PBEsol predicts that Sr₂SnTiO₆ (Fm3̄m) has a density of 5.764 g/cm^3, a mean distance to the closest neighbouring atom of 2.126 Å, an a of 7.961 Å and a mean Sr–neighbor distance (12 nearest neighbors) of 2.815 Å.

rSCAN predicts that Pt₂CoAl₃ (P4/mmm) has a density of states within about 0.4 eV of the Fermi energy of 0.431 states/eV per atom.

r²SCAN+rVV10 gives the Cd(Al) defect (site 1 of 2) in SrAl₄O₇ (strontium dialuminate) (C2/c) (on 1 of 16 sublattice sites) a net magnetic moment of the simulation cell (spin only) of 1 μB and a highest spin moment of any atom of 0.543 μB.

HSE06 predicts that SiC (silicon carbide) (P3m1) has a calculated max. energy gap near EF of 2.634 eV and a calculated energy separation between the highest filled and lowest empty states of 2.634 eV. Experiment gives SiC (21R) a band gap of 2.85 eV (4 K, indirect, exciton energy gap (exciton binding energy not added)).

vdW-DF3-opt2 gives Li₂Nb₂Se₃S(112̄0) (P3m1) (film thickness 8.6 Å) (remark: doubtful: it includes the strain energy of another functional's geometry) a γ_surf of 1.46 J/m^2.

rigid-ion Morse (force field) gives SnSiO₄(010) (Cmmm) (film thickness 6.4 Å) a γ_surf of 1.79 J/m^2.

vdW-DF-C09 gives the Fe(Pt) defect (site 7 of 7) in Pt₇NiSi₈ (Pm) (on 1 of 14 sublattice sites) a density of states within about 0.4 eV of the Fermi energy of 0.257 states/eV per atom.

PET-MAD-S 1.6 (machine-learned potential) predicts that the Sb(Ge)[0] defect in Au₄GeSb₃ (Pm3̄m) (32-atom supercell, referenced to the pure elements) has a ΔEf of -0.58 eV.

HSE06 gives Cd₃S₂Se (Cc) an a of 12.69 Å, a cell parameter along the b axis of 7.327 Å, a lattice constant c of 8.076 Å, a density of 4.986 g/cm^3, a mean distance to the closest neighbouring atom of 2.567 Å and a lattice angle β of the conventional cell of 121.6 deg.

TASK predicts that a freestanding sheet of B₇N₄P₃ (Cm) (thickness 1 layer) has an ionisation energy of 3.77 eV.

revTPSS predicts that the Nb(Hf) defect (site 2 of 4) in Hf₄N₃ (R3m) (on 1 of 16 sublattice sites) has a density of states within about 0.4 eV of the Fermi energy of 0.427 states/eV per atom.

r2SCAN predicts that La₃BiSe₂(101̄0) (P3̄m1) (film thickness 15.2 Å) has a γ_surf of 0.98 J/m^2.

r2SCAN predicts that Te₂SeSO₈ (Cm) has a V/N of 15.2 Å³/atom.

HSE06 gives the V(O)[0] defect (site 3 of 3) in Ag₂P₂O₇ (C2/m) (33-atom supercell, referenced to the pure elements) (remark: doubtful: it includes the strain energy of another functional's geometry) a ΔEf of 1.90 eV.

PBEsol predicts that Au₂Cu₃ (R3̄m) has a single-crystal elastic constant C33 of 267.1 GPa, a single-crystal elastic constant C44 of 35.38 GPa, a Voigt-Reuss-Hill Poisson ratio ν_VRH of 0.362, a longitudinal sound speed in the polycrystalline material of 4.009 km/s, a transverse acoustic velocity vT in polycrystalline form of 1.865 km/s and a Debye temperature (elastic) of 256.0 K.

HSE06 gives SrMnSb₂(101) (P4/nmm) (film thickness 4.1 Å) (remark: not the ground state; doubtful: it includes the strain energy of another functional's geometry) a γ_surf of 0.52 J/m^2.

HISS predicts that the (100) surface of K2CdCl4 (C2/m) (17.2 Å film) has a CBM depth below vacuum of 1.77 eV.

HSE06 predicts that YCuS₂ (Pnma) has an a of 13.45 Å, a cell parameter along the b axis of 3.963 Å, a lattice constant c of 6.257 Å, a density of 4.312 g/cm^3, a mean distance to the closest neighbouring atom of 2.405 Å and a smallest interatomic separation of 2.303 Å. Measurements on YCuS2 (Pnma) find a = 13.453, b = 3.981, c = 6.291 Å (X-ray diffraction, on the paper's own axes).

r2SCAN gives the Nᵢ[0] defect in ZrTiCSe (P6̄m2) (simulation box of 32 atoms) a maximum host-atom displacement Δr_max of 0.240 Å.

PET-OMAD-S (machine-learned potential) predicts that Pb₇S₃Se₄ (C2/m) has a V/N of 27.2 Å³/atom.

HSE06 predicts that Ca₂ZnGa₆(110) (C2/m) (film thickness 15.1 Å) has a density of states within about 0.2 eV of the Fermi energy of 0.289 states/eV per atom.

HSE12+SOC predicts that InAlTe₃ (P2₁/c) has a calculated VBM–CBM gap of 1.48 eV.

PET-OMAD-S (machine-learned potential) predicts that the V(C)[0] defect in Si₅CGe₄ (I4̄) (40-atom supercell, referenced to the pure elements) has a ΔEf of 1.55 eV.

LDA predicts that Ti₈Cd₂CuAg (Pmm2) has a calculated VBM–CBM gap of 0.00 eV.

r2SCAN gives perovskite LuGaO₃(100) (Pnma) (film thickness 11.0 Å) an ionisation energy of 6.49 eV.

PBEsol predicts that Si substituting for Ga in Au5Ga2Ge2 (C2/m) (1 in 6) (remark: doubtful: it relaxed to a cell whose proportions differ from the given one's by over 8%) has a density of states within about 0.4 eV of the Fermi energy of 0.360 states/eV per atom.

r2SCAN predicts that Nb substituting for W in W2B (I4/mcm) (1 in 16) has a substitutional energy of -0.49 eV.

r2SCAN gives Zr₃CAs(110) (Cmcm) (film thickness 13.3 Å) a density of states within about 0.2 eV of the Fermi energy of 0.598 states/eV per atom.

rev-vdW-DF2 gives HfTi₂S₆ (C2/m) a ΔEf of -1.54 eV atom⁻¹.

r2SCAN gives the W(Nb) defect in Nb₂CuC MAX phase (on 1 of 16 sublattice sites) a density of states within about 0.4 eV of the Fermi energy of 0.603 states/eV per atom.

OFR2 predicts that the Cu(Ag) defect in Ca₂Ag₆Zn (P3̄m1) (on 1 of 18 sublattice sites) has a density of states within about 0.4 eV of the Fermi energy of 0.368 states/eV per atom.

HSE06 predicts that the (010) surface of AuAl (Pnma) (3.5 Å film) (remark: doubtful: it includes the strain energy of another functional's geometry) has a γ_surf of 1.13 J/m^2.